compound & symmetry & case & functional & remark & result & experiment \\
\hline
TlI & Fm-3m & neutral I vacancy, 32-atom cell, I-rich & BLYP & doubtful: it includes the strain energy of another functional's geometry & formation energy E_f 2.50 eV & - \\
zinc-blende Si0.5Ge0.5 & - & - & DFT (PBEsol) & - & volume 21.8 A^3/atom & - \\
CoP2 & P21/c & (100) surface, slab thickness = 10.1 Å & r2SCAN0 & doubtful: the step to a band edge, which was taken from another method's bands, may not hold here & calculated E_g (direct) 1.374 eV & bulk CoP2 (P21/c): band gap 0.34 eV (powder, temperature dependence of resistivity) \\
Mg4ZnCdO6 & Pm & - & RPBE & - & enthalpy of formation -2.00 eV atom⁻¹ & - \\